Calculated properties

Compound  Space group  System  Functional  Remark  Result  experimental value
Sr3P4  P1, triclinic  neutral P vacancy defect (7-fold site), simulation box of 28 atoms  optB88-vdW  -  calculated maximum bandgap in the neighbourhood of the Fermi energy 0.988 eV; calculated ε(lowest unoccupied) − ε(highest occupied) 0.000 eV  -
CsGaTe2  C2/c  neutral Li interstitial, 32-atom cell  RPBE  -  calculated maximum bandgap in the neighbourhood of the Fermi energy 1.357 eV; calculated ε(lowest unoccupied) − ε(highest occupied) 0.000 eV  -
SnSi4C5  I-4m2  neutral C vacancy (site 1 of 3), 50-atom cell  GGA-PBE  -  calculated maximum bandgap in the neighbourhood of the Fermi energy 1.063 eV; calculated ε(lowest unoccupied) − ε(highest occupied) 0.000 eV  -
WMo3Se4Te4  Imm2, orthorhombic  neutral W antisite on the Mo site (next to 3 Se and 3 Te), simulation box of 24 atoms  rVV10  -  calculated maximum bandgap in the neighbourhood of the Fermi energy 0.714 eV; calculated ε(lowest unoccupied) − ε(highest occupied) 0.714 eV  -
HfZr3O8  Amm2, orthorhombic  -  HSE06@PBE  -  calculated maximum bandgap in the neighbourhood of the Fermi energy 6.162 eV; calculated ε(lowest unoccupied) − ε(highest occupied) 6.162 eV  -
CdZnTe2  P3m1, trigonal  -  HSE06@PBE  -  calculated maximum bandgap in the neighbourhood of the Fermi energy 1.629 eV; calculated ε(lowest unoccupied) − ε(highest occupied) 1.629 eV  -
Mn2V2O7  C2/m, monoclinic  neutral Mn vacancy defect, simulation box of 33 atoms  GGA-PBEsol  -  calculated maximum bandgap in the neighbourhood of the Fermi energy 0.242 eV; calculated ε(lowest unoccupied) − ε(highest occupied) 0.000 eV  undoped Mn2V2O7 (beta, monoclinic thortveitite-like, C2/m): band gap 1.75 eV (powder, UV-vis diffuse reflectance)
KLiTe  P4/nmm, tetragonal  Co on the Li site, +1.5% equibiaxial strain parallel to (001), Co doping level 25%  HSE  doubtful: the run may have ended in a false, metastable or unconverged electronic or spin state  calculated maximum bandgap in the neighbourhood of the Fermi energy 2.033 eV; calculated ε(lowest unoccupied) − ε(highest occupied) 0.000 eV  -
Al2O3  R3m  P substituting for O (site 2 of 3), 1 in 21  HSE06@PBE  -  calculated maximum bandgap in the neighbourhood of the Fermi energy 1.701 eV; calculated ε(lowest unoccupied) − ε(highest occupied) 1.460 eV; M_tot per cell 1 Bohr magnetons; max. atomic spin moment ms 0.250 Bohr magnetons  undoped Al2O3 (α (sapphire), R-3c): band gap 8.8 eV
Na2LiN3O6  Cm, monoclinic  neutral O vacancy defect (site 1 of 2), simulation box of 24 atoms  HSE06@PBE  doubtful  calculated maximum bandgap in the neighbourhood of the Fermi energy 2.607 eV  -
Ti3GeO8  P2/m, monoclinic  -  HSE  -  calculated maximum bandgap in the neighbourhood of the Fermi energy 3.141 eV; calculated ε(lowest unoccupied) − ε(highest occupied) 3.141 eV  -
Li2SbNbO6  R3, rhombohedral  -  HSE06@PBE  -  calculated maximum bandgap in the neighbourhood of the Fermi energy 4.675 eV; calculated ε(lowest unoccupied) − ε(highest occupied) 4.675 eV  -
gamma-Ge3N4  Fd-3m  C substituting for N, 1 in 16  PBE+D3(BJ)  -  calculated maximum bandgap in the neighbourhood of the Fermi energy 1.425 eV; calculated ε(lowest unoccupied) − ε(highest occupied) 0.000 eV  -
GeSiC2  P3m1, trigonal  neutral C vacancy defect (next to 4 Ge), (0001)-oriented, in-plane biaxial strain of -1%, supercell size 32 atoms  HSE  -  calculated maximum bandgap in the neighbourhood of the Fermi energy 0.602 eV; calculated ε(lowest unoccupied) − ε(highest occupied) 0.000 eV  -
calcite CaCO3  R-3c, rhombohedral  neutral O vacancy defect, simulation box of 40 atoms  WC  -  calculated maximum bandgap in the neighbourhood of the Fermi energy 3.223 eV; calculated ε(lowest unoccupied) − ε(highest occupied) 3.223 eV  -
BCT-ZnO  -  with +3% equibiaxial strain applied parallel to (001)  HSE03  -  calculated maximum bandgap in the neighbourhood of the Fermi energy 2.134 eV; calculated ε(lowest unoccupied) − ε(highest occupied) 2.134 eV  unstrained ZnO (phase not stated): band gap 3.4 eV (bulk, experimental value)
Pb5S4Se  C2/m, monoclinic  neutral Pb vacancy defect (next to 4 S and 2 Se), simulation box of 30 atoms  GGA-PBE  -  calculated maximum bandgap in the neighbourhood of the Fermi energy 0.713 eV; calculated ε(lowest unoccupied) − ε(highest occupied) 0.000 eV  -
LaYO3  P1  neutral O vacancy (site 1 of 9), 30-atom cell  HSE06@PBE  -  calculated maximum bandgap in the neighbourhood of the Fermi energy 3.865 eV; calculated ε(lowest unoccupied) − ε(highest occupied) 0.989 eV  -
Al2SeS  P-6m2, hexagonal  As on the Se site, 1 out of 8  PBE+D3  -  calculated maximum bandgap in the neighbourhood of the Fermi energy 0.759 eV; calculated ε(lowest unoccupied) − ε(highest occupied) 0.000 eV  -
Ga4SeS3  P3m1, trigonal  -  revPBE+D3(BJ)  -  calculated maximum bandgap in the neighbourhood of the Fermi energy 1.516 eV; calculated ε(lowest unoccupied) − ε(highest occupied) 1.516 eV  -
Na2PdC2  P-3m1  B substituting for C, under -1.2% of biaxial strain in the (0001) plane (on the ordered crystal's own axes), 25% B  AM05  -  calculated maximum bandgap in the neighbourhood of the Fermi energy 0.473 eV; calculated ε(lowest unoccupied) − ε(highest occupied) 0.000 eV  undoped Na2PdC2 (P-3m1): smallest direct gap 2.09 eV (powder, diffuse reflectance)
Zn6SSe4Te  P3m1, trigonal  -  GGA-PBEsol  -  calculated maximum bandgap in the neighbourhood of the Fermi energy 0.329 eV; calculated ε(lowest unoccupied) − ε(highest occupied) 0.329 eV  -
Na3Ag2F5  Immm  O substituting for F (site 1 of 3), 10% O  GGA-PBE  doubtful  calculated maximum bandgap in the neighbourhood of the Fermi energy 0.531 eV  -
Mo4S5Se3  Pm, monoclinic  neutral Se antisite on the S site (site 4 of 5), simulation box of 24 atoms  HSE  -  calculated maximum bandgap in the neighbourhood of the Fermi energy 1.166 eV; calculated ε(lowest unoccupied) − ε(highest occupied) 1.166 eV  -
NaNbO3  R3c, rhombohedral  N on the O site, 1 out of 18  GGA-PBE  -  calculated maximum bandgap in the neighbourhood of the Fermi energy 1.481 eV; calculated ε(lowest unoccupied) − ε(highest occupied) 0.000 eV  undoped NaNbO3 (Pbcm): band gap 3.4 eV (photoconductivity)
SiC  Imm2, orthorhombic  N on the C site, +2.25% biaxial strain in the (110) plane, 1/16 doping  GFN1-xTB (tight binding)  doubtful  calculated maximum bandgap in the neighbourhood of the Fermi energy 1.752 eV; calculated ε(lowest unoccupied) − ε(highest occupied) 0.000 eV  undoped SiC (phase not stated): band gap 2.86 eV (single crystal, 300 K, optical absorption)
GeSi2  Cm, monoclinic  -  HSE  -  calculated maximum bandgap in the neighbourhood of the Fermi energy 1.128 eV; calculated ε(lowest unoccupied) − ε(highest occupied) 1.128 eV  -
LiHS  Pcca, orthorhombic  neutral H vacancy defect (site 2 of 2), simulation box of 48 atoms  HSE  -  calculated maximum bandgap in the neighbourhood of the Fermi energy 3.104 eV; calculated ε(lowest unoccupied) − ε(highest occupied) 1.565 eV; M_tot per cell 1 Bohr magnetons; max. atomic spin moment ms 0.510 Bohr magnetons  -
Zn6S5Se  P3m1, trigonal  -  HSE  -  calculated maximum bandgap in the neighbourhood of the Fermi energy 2.845 eV; calculated ε(lowest unoccupied) − ε(highest occupied) 2.845 eV  -
LiSiNO  Pca21, orthorhombic  neutral N vacancy defect, simulation box of 32 atoms  HSE06@PBE  -  calculated maximum bandgap in the neighbourhood of the Fermi energy 2.302 eV; calculated ε(lowest unoccupied) − ε(highest occupied) 1.635 eV; M_tot per cell 1 Bohr magnetons; max. atomic spin moment ms 0.172 Bohr magnetons  -
Ge2Si5C  I-4, tetragonal  As on the Si site (next to 4 Si), 1 out of 20  r²SCAN  -  calculated maximum bandgap in the neighbourhood of the Fermi energy 0.462 eV; calculated ε(lowest unoccupied) − ε(highest occupied) 0.000 eV  -
demicheleite-(Br) (BiSBr)  -  Se on the S site, 1 out of 8  HSE06@PBE  -  calculated maximum bandgap in the neighbourhood of the Fermi energy 2.540 eV; calculated ε(lowest unoccupied) − ε(highest occupied) 2.540 eV  undoped BiSBr (SbSI type, Pnma): band gap 1.88 eV